DFT results

Within r2SCAN+rVV10 shifted to the HSE06 gap, Be(IO3)2 (C2/c, no. 15) is found to have a refractive index n (λ → ∞) of 1.92, a high-frequency dielectric constant ε∞ of 3.67, a refractive index at 589 nm of 1.96, a Δn (long-wavelength limit) of 0.166, a birefringence at 589 nm of 0.179 and an Abbe no. of 29. C15H12N2O4 (P-1) was studied in r2SCAN+rVV10 shifted to the HSE06 gap, where its refractive index n (λ → ∞) equals 1.80, its high-frequency dielectric constant ε∞ equals 3.24, its refractive index at 589 nm equals 1.87, its Δn (long-wavelength limit) equals 0.309, its birefringence at 589 nm equals 0.370 and its Abbe no. equals 12. In experiments on Cu2HgI4 (I-42m), the refractive index is 2.168 (film, at 1064 nm). Within r2SCAN+rVV10 shifted to the HSE06 gap, beta-Cu2HgI4 is found to have a refractive index n (λ → ∞) of 2.43, a high-frequency dielectric constant ε∞ of 5.89, a refractive index at 589 nm of 2.75, a Δn (long-wavelength limit) of 0.008, a birefringence at 589 nm of 0.002 and a direct-transition absorption onset at α = 1 × 10⁴ cm⁻¹ of 1.79 eV. Within r2SCAN+rVV10 shifted to the HSE06 gap, Rb5BiO4F2 (Amm2) is found to have a refractive index n (λ → ∞) of 1.64, a high-frequency dielectric constant ε∞ of 2.69, a refractive index at 589 nm of 1.68, a Δn (long-wavelength limit) of 0.007, a birefringence at 589 nm of 0.006 and an Abbe no. of 20. C24H40N2O12 (P-1) was studied in r2SCAN+rVV10 shifted to the HSE06 gap, where its refractive index n (λ → ∞) equals 1.66, its high-frequency dielectric constant ε∞ equals 2.76, its refractive index at 589 nm equals 1.69, its Δn (long-wavelength limit) equals 0.212, its birefringence at 589 nm equals 0.239 and its Abbe no. equals 30. CaNd2S2F4 (I4/mmm, no. 139) was studied in r2SCAN shifted to the HSE06 gap, where its refractive index n (λ → ∞) equals 2.10, its high-frequency dielectric constant ε∞ equals 4.43, its refractive index at 589 nm equals 2.18, its Δn (long-wavelength limit) equals 0.146, its birefringence at 589 nm equals 0.186 and its direct-transition absorption onset at α = 1 × 10⁴ cm⁻¹ equals 3.12 eV. In the lab, CoF2 (P42/mnm) shows a refractive index of 1.547 (at 589 nm, along c). In the lab, CoF2 (rutile, P42/mnm) shows an electronic permittivity of 2.25 (single crystal, in the basal plane, 300 K, infrared reflectivity). Within r2SCAN+U shifted to the HSE06 gap, CoF2 (Pbcn, no. 60) is found to have a refractive index n (λ → ∞) of 1.55, a high-frequency dielectric constant ε∞ of 2.39, a refractive index at 589 nm of 1.56, a Δn (long-wavelength limit) of 0.029, a birefringence at 589 nm of 0.030 and an Abbe no. of 67. K6Te2Se (Immm, no. 71) was studied in r2SCAN+rVV10 shifted to the HSE06 gap, where its refractive index n (λ → ∞) equals 1.86, its high-frequency dielectric constant ε∞ equals 3.45, its refractive index at 589 nm equals 1.97, its Δn (long-wavelength limit) equals 0.002, its birefringence at 589 nm equals 0.003 and its Abbe no. equals 9.7.